First-principles data

compound & symmetry & system & measured & method & remark & result \\
\hline
cubic Ta₃Zn & Pm-3n & - & - & PET-MAD-S 1.6 (machine-learned potential) & - & lowest optical phonon at the zone centre (negative if imaginary) 76.67 cm⁻¹ \\
Sr6Pt2Au & P-31m & +2.4% biaxial strain in the (0001) plane & - & PET-MAD-S 1.6 (machine-learned potential) & - & volume 40.1 Å³ per atom \\
orthorhombic FeNi₅ & Cmmm & on the lattice of FePd5 & - & mBEEF & - & computed band gap 0.00 eV \\
CsCl-type VRu & - & -1.2% uniaxial strain along [111] & unstrained VRu (Pm-3m): volume = 13.50 Å³/atom (diffraction) & AM05 & - & volume 13.0 Å³ per atom \\
triclinic C₂₀H₁₀Br₈O₄ & P-1 & - & - & DFT (LDA) & doubtful: it includes the strain energy of another functional's geometry & formation energy -0.19 eV per atom \\
trigonal BaZrPd₂Sb₂ & P-3m1 & - & - & MACE-MPA-0 (machine-learned potential) & - & shear modulus (Hill average) 26.26 GPa; Young's modulus (Hill average) 68.34 GPa; elastic constant C11 119.7 GPa; elastic constant C12 48.90 GPa; elastic constant C13 32.20 GPa; elastic constant C33 72.43 GPa \\
monoclinic MgCdHg₄Se₂Te₄ & C2 & - & - & DFT (r2SCAN) & - & electron effective mass 0.37 electron masses \\
Ba2MnNbO6 & Fm-3m & no spin & - & DFT (r2SCAN) & - & lattice constant a 7.976 Å; density 6.788 g/cm³; mean distance to the nearest neighbour 2.149 Å \\
Al2B3N3P2 & I-4m2 & - & - & DFT (r2SCAN) & - & reflectance at 589 nm 17.64 %; refractive index at 589 nm 1.476; extinction coefficient at 589 nm 1.019; refractive index at 193 nm 2.813; extinction coefficient at 193 nm 1.674 \\
monoclinic Nb₂ReS₆ & Cm & - & - & HSE06+D3(BJ) & - & density of states within about 0.2 eV of the Fermi level 0.308 states/eV per atom \\
cubic ScNi₂Cd & Fm-3m & - & - & DFT (LDA) & - & bulk modulus 161 GPa \\
tetragonal TiFe₂Al & P4/mmm & - & TiFe2Al (phase not stated): saturation moment per atom = 0.0275 μB (4.2 K) & DFT (r2SCAN) & - & magnetic moment 0.24 μB per atom \\